Computed values

| crystal | space group | system | method | remark | result | measured |
|---|---|---|---|---|---|---|
| rhombohedral boron carbide | R$\bar{3}$m | - | vdW-DF-cx | - | isotropic modulus of rigidity 170 GPa; Young's modulus (isotropic average) 409 GPa; isotropic transverse contraction ratio 0.200; C11 492 GPa; C12 120 GPa; C13 75.9 GPa | shear modulus = 184 GPa (B4C type), Young's modulus = 445 GPa (298 K, average of two sources), Poisson's ratio = 0.207 (B4C type) |
| garnet-type Co$_{3}$Al$_{2}$Si$_{3}$O$_{12}$ | - | - | r2SCANh | - | isotropic modulus of rigidity 97.1 GPa; Young's modulus (isotropic average) 249 GPa; isotropic transverse contraction ratio 0.284; C11 326 GPa; C12 125 GPa; C13 125 GPa | - |
| zinc-blende AlP | F-43m | - | r2SCAN+D4 | - | C33 139 GPa; C44 67.2 GPa; C66 67.2 GPa | - |
| orthorhombic bismuth(III) sulfide | - | - | PBE+D3 | the highest of several in any direction | zone-centre longitudinal optic mode frequency 291 cm-1 | - |
| CaSnO$_{3}$ (calcium stannate) | Pnma | - | r2SCAN, Reuss's bound at 300 K | - | bulk modulus K 159 GPa | bulk modulus = 162.6 GPa (single crystal, single-crystal X-ray diffraction under pressure) |
| rutile SnO2 | P42/mnm | - | optB88-vdW | without LO-TO splitting | highest optical phonon frequency at Γ 721 cm-1 | highest zone-centre phonon = 779.5 cm⁻¹ (rutile, powder, 80 K, Raman spectroscopy) |
| cubic CsPbCl3 | Pm-3m | - | r2SCAN+rVV10 | - | isotropic modulus of rigidity 11.0 GPa; Young's modulus (isotropic average) 29.1 GPa; isotropic transverse contraction ratio 0.318; C11 63.1 GPa; C12 8.4 GPa; C13 8.4 GPa | shear modulus = 5.67 GPa (cubic perovskite, single crystal, 323 K, isotropic Hill average from single-crystal elastic constants, ultrasonic pulse), Poisson's ratio = 0.373 (cubic perovskite, single crystal, 323 K, isotropic Hill average from single-crystal elastic constants, ultrasonic pulse) |
| ZrI$_{3}$ (zirconium triiodide) | Pmmn | - | HSE06 | - | ΔE$_{f}$ -1.15 eV/atom | ZrI3 (phase not stated): formation enthalpy = -397.48 kJ/mol (298 K) |
| Ba$_{4}$Ru$_{3}$O$_{10}$ | Cmce | - | vdW-DF-cx | - | calculated band gap E$_{g}$ 0.00 eV | - |
| monoclinic copper germanium sulfide | Cc | - | optB86b-vdW | - | bulk modulus K 78 GPa | - |
| AlB2-type magnesium diboride | P6/mmm | - | vdW-DF3-opt2 | without LO-TO splitting | highest optical phonon frequency at Γ 685 cm-1 | - |
| calcite-type iron carbonate | - | - | HSEsol | - | volume 9.5 Å^3/atom | volume = 9.75 Å³/atom (diffraction) |
| La$_{10}$OSe$_{14}$ | I4$_{1}$/acd | r2SCAN+rVV10 optimized structure | HSE06 with spin-orbit coupling | - | calculated band gap E$_{g}$ 2.16 eV | - |
| CeAl$_{2}$ (cerium dialuminide) | Fd$\bar{3}$m | - | vdW-DF2 | - | a-axis length 8.124 Å | a = 8.11 Å (MgCu2 (C15) type, X-ray diffraction) |
| La$_{3}$CuO$_{2}$S$_{3}$ | Pnma | - | r2SCAN+rVV10 | - | volume 19.1 Å^3/atom | volume = 19.20 Å³/atom (diffraction) |
| PbAlO(BO$_{3}$) | Pnma | - | RPBE | - | bulk modulus K 64 GPa | - |
| zinc-blende indium antimonide | - | - | PBE+D3 | - | longitudinal sound speed c$_{l}$ 3.48 km s⁻¹; shear wave velocity 1.88 km s⁻¹; Debye temperature θ$_{D}$ 190 K | longitudinal speed of sound = 3.8 km/s, transverse speed of sound = 1.91 km/s (293 K), Debye temperature = 200 K (calorimetric, limit at 0 K) |
| BaTiSi3O9 | P-6c2 | - | vdW-DF2 | - | C33 198 GPa; C44 53.4 GPa; C66 57.5 GPa | - |
| LuCo$_{3}$ | R$\bar{3}$m | - | BEEF-vdW | - | μ$_{spin}$(Lu) 0.20 μB; μ$_{spin}$(Co) 1.61 μB | - |
| dreyerite (BVO) | - | - | PBE+U | - | isotropic modulus of rigidity 35.6 GPa; Young's modulus (isotropic average) 96.1 GPa; isotropic transverse contraction ratio 0.352; C11 173 GPa; C12 39.6 GPa; C13 81.7 GPa | - |
| CsSbSe2 | P21/c | - | r2SCAN+D3 | - | volume 35.5 Å^3/atom | volume = 35.65 Å³/atom (diffraction) |
| EuB$_{6}$ (europium hexaboride) | Pm$\bar{3}$m | - | revPBE+D3 | - | bulk modulus K 158 GPa | bulk modulus = 139 GPa (powder, 295 K, synchrotron X-ray diffraction to 30 GPa in neon) |
| BaMn$_{2}$Sb$_{2}$ | I4/mmm | - | PBE+U | - | volume 29.9 Å^3/atom | - |
| manganese titanate-I | - | - | revPBE | - | highest zone-center phonon frequency with LO-TO splitting 657 cm-1 | - |